Calculated properties

| Compound | Symmetry | Case | experiment | Theory | Remark | Result |
|---|---|---|---|---|---|---|
| Lu(H2PO2)3 | R-3 | - | - | DFT-HSE06 | - | calculated energy gap 7.33 eV |
| KFeSe2 | C2/c | - | - | r2SCAN+rVV10 | - | electron effective mass 4.46 mₑ |
| cubic As4Ge3Re3 | Im-3m | - | - | DFT-r2SCAN | - | ΔHf 0.00 eV/atom |
| triclinic Br2Cl4NbRb | P-1 | - | - | DFT-PBEsol | - | atomic volume 29.5 Å3/atom |
| monoclinic scandium carbodiimide (Sc2(CN2)3) | C2/m | gap: HSE06, wavelength: 589, thickness: 500 | - | r2SCAN with independent particles and HSE06's gap | - | high-frequency dielectric constant ε∞ in the independent-particle approximation 4.21 |
| rhombohedral BaHP | R3m | - | - | DFT-HSE06 | - | calculated min. direct gap 1.97 eV |
| RbTh2Se6 | Immm | - | - | r2SCAN+rVV10 | - | ΔHf -1.70 eV/atom |
| orthorhombic lead(II) oxide | - | - | density = 9.642 g/cm³ (orthorhombic), cohesive energy = 3.4134 eV per atom (yellow, 0 K) | DFT-r2SCAN | - | ρ 9.04 g/cc; decomposition energy (negative if stable) 11 meV/atom; energy of cohesion 4.07 eV/atom |
| cubic niobium ditelluride (NbTe2) | Fd-3m | - | - | r2SCAN+rVV10 | the magnetic order is undecided | total magnetic moment per atom 0.03 μB/atom |
| monoclinic Ac2CuRbSe3Te | Cc | - | - | DFT-HSE06 | - | calculated energy gap 2.54 eV |
| MgPt2Al | P4/mmm | - | - | r2SCAN, for the best-conducting or the mean polarisation | above a zero of ε1 at 5.05 eV that is too damped to count | ħω_p of the lowest plasmon (most conductive polarisation or polarisation average) 19.26 eV |
| Heusler Au2HfIn | - | - | - | DFT-r2SCAN | - | ρ 14.93 g/cc; decomposition energy (negative if stable) 66 meV/atom; energy of cohesion 4.34 eV/atom; density of states at the Fermi level 0.27 per eV per atom |
| hexagonal BrPr | P63/mmc | - | - | PBEsol, Reuss's bound at 300 K | - | BR (300 K, PBEsol) 45 GPa |
| Bi2TeI | R-3m | - | - | r2SCAN+rVV10 | - | calculated energy gap 0.00 eV |
| orthorhombic perovskite sodium antimonate | - | - | - | DFT-r2SCAN | - | total magnetic moment per atom 0.00 μB/atom |
| TlTaO2I2 | Amm2 | - | - | r2SCAN+rVV10 | - | ρ 7.34 g/cc; energy of cohesion 4.90 eV/atom |
| tetragonal LuNiP | I41md | - | - | DFT-r2SCAN | - | hyperbolic bandwidth 0.00 eV; chroma √(a*² + b*²) 16; L* 74; CIELAB a* 0.00; yellowness (b*) 16; plasma energy (minimum over polarisation directions) 3.43 eV |
| Ba2TaNb4O9 | P4/mmm | - | - | DFT-r2SCAN | - | ΔHf -2.84 eV/atom |
| Heusler LuPd2In | Fm-3m | - | - | DFT-PBEsol | - | atomic volume 18.1 Å3/atom |
| triclinic O2S2Sb2Sr | P-1 | - | - | r2SCAN+rVV10 | - | calculated Kane energy EP of the lowest direct interband transition 0.00 eV |
| rhombohedral KO6RbTa2 | R3m | - | - | DFT-r2SCAN | - | total magnetic moment per atom 0.00 μB/atom |
| CrB-type GeY | - | - | - | DFT-r2SCAN | - | ρ 5.90 g/cc; decomposition energy (negative if stable) -37 meV/atom; energy of cohesion 4.98 eV/atom; density of states at the Fermi level 0.44 per eV per atom |
| orthorhombic I4PbSn | Pmc21 | - | - | rev-vdW-DF2 | - | ΔHf -0.58 eV/atom |
| orthorhombic BiLiSSe | Cmc21 | - | - | r2SCAN+D4 | - | calculated energy gap 1.39 eV |
| rhombohedral AlSeSi | R-3m | - | - | r2SCAN+rVV10 | - | calculated energy gap 1.28 eV |
| Zr4N5 | C2/m | - | - | r2SCAN+rVV10 | - | ΔHf -1.91 eV/atom |
| tetragonal AlO6TaTi | P-421m | - | - | an independent-particle absorption spectrum (r2SCAN, shifted to G0W0's gap) | - | Δn(285 nm) 0.117; n at 285 nm 2.46; calculated absorption onset relative to the band gap 0.45 eV |
| trigonal O6SbTiTl | P312 | - | - | DFT-r2SCAN | - | ρ 7.07 g/cc; decomposition energy (negative if stable) 31 meV/atom; energy of cohesion 4.84 eV/atom |
| tetragonal CuLi2S4Ta | P-42m | - | - | an independent-particle absorption spectrum (r2SCAN, shifted to HSE06's gap) | - | Δn(589 nm) 0.201; n at 589 nm 2.14; calculated absorption onset relative to the band gap 0.33 eV |
| PtTe | P63/mmc | - | volume = 19.93 Å³/atom (diffraction) | r2SCAN+rVV10 | - | atomic volume 21.6 Å3/atom |
| rhombohedral rubidium dichloroiodide (RbICl2) | R-3m | carriers: both | - | HSE06 with spin-orbit coupling where it matters | - | electron effective mass 1.02 mₑ |
| trigonal iron thiogallate | - | - | volume = 19.91 Å³/atom (diffraction) | DFT-r2SCAN | - | atomic volume 20.6 Å3/atom |